orthorhombic tridymite (SiO2) (space group C2221), -0.8% uniaxial strain along [100] by PBEsol => volume 15.1 Å³ per atom; vs experiment: unstrained SiO2 (C2221): volume = 15.08 Å³/atom (diffraction)
Ga₃PAs₂ (space group P3m1), uniaxial strain ∥ [0001]: +1% by MS2 => volume 22.3 Å³ per atom
Mn₂As (space group P4/nmm) by AM05 => volume 13.0 Å³ per atom; vs experiment: volume = 14.86 Å³/atom (diffraction)
ScNb2B6 (space group P6/mmm) by BEEF-vdW => volume 9.4 Å³ per atom
IrAgCu₂Al₄ (space group Cmm2) by PET-OMat-S (machine-learned potential) => volume 14.3 Å³ per atom
BeHgZnTe₃ (space group Imm2) by PET-OMAD-S (machine-learned potential) => volume 27.9 Å³ per atom
HfZrCS (space group R3m) by vdW-DF-cx => volume 14.9 Å³ per atom
ordered Ta₁.₂₅Nb₀.₇₅Se (space group I4mm) by rVV10 => volume 19.7 Å³ per atom
Sb₂Te₃ (space group P2₁/m) by MACE-MPA-0 (machine-learned potential) => volume 35.7 Å³ per atom; vs experiment: Sb2Te3 (R-3m): volume = 31.24 Å³/atom (diffraction)
half-Heusler HfIrSb (space group F-43m) by vdW-DF2 => volume 22.8 Å³ per atom
MgRh₂NiC (space group P4/mmm), under biaxial strain of -2.4% in the (110) plane by PBEsol => volume 11.8 Å³ per atom
WTiS₂Se₂ (space group P3m1) by rVV10 => volume 20.5 Å³ per atom
BaZnAsF (space group P4/nmm) by PET-MAD-S 1.6 (machine-learned potential) => volume 21.5 Å³ per atom
BaSrSn₂Te₄ (space group P2/m) by PET-OMAD-S (machine-learned potential) => volume 35.4 Å³ per atom
rhombohedral Ni₃C by r2SCAN+rVV10 => volume 9.5 Å³ per atom
wurtzite CdSe (space group P63mc), -1.5% biaxial strain in the (0001) plane by Stillinger-Weber (force field) => volume 27.1 Å³ per atom; vs experiment: unstrained CdSe (P63mc): volume = 28.05 Å³/atom (diffraction)
Ir5Ni (space group P4/mmm) by r2SCAN+rVV10 => volume 13.5 Å³ per atom
Na₂AuCoO₄ (space group Cm), under biaxial strain of -0.75% in the (100) plane by r2SCAN+rVV10 => volume 13.2 Å³ per atom
AgH (space group P6₃/mmc) by vdW-DF3-opt1 => volume 10.1 Å³ per atom
YMn₂Zn (space group R3m) by BEEF-vdW => volume 17.3 Å³ per atom
Ba₂AgAu₄Bi₃ (space group P4̄m2) by HSE06 => volume 27.8 Å³ per atom
In₂NbVO₈ (space group P2) by WC => volume 11.7 Å³ per atom
W2C (space group P-31m) by LAK => volume 12.8 Å³ per atom
LuInSe₂ (space group R3m), under biaxial strain of +1% in the (0001) plane by PET-MAD-S 1.6 (machine-learned potential) => volume 28.0 Å³ per atom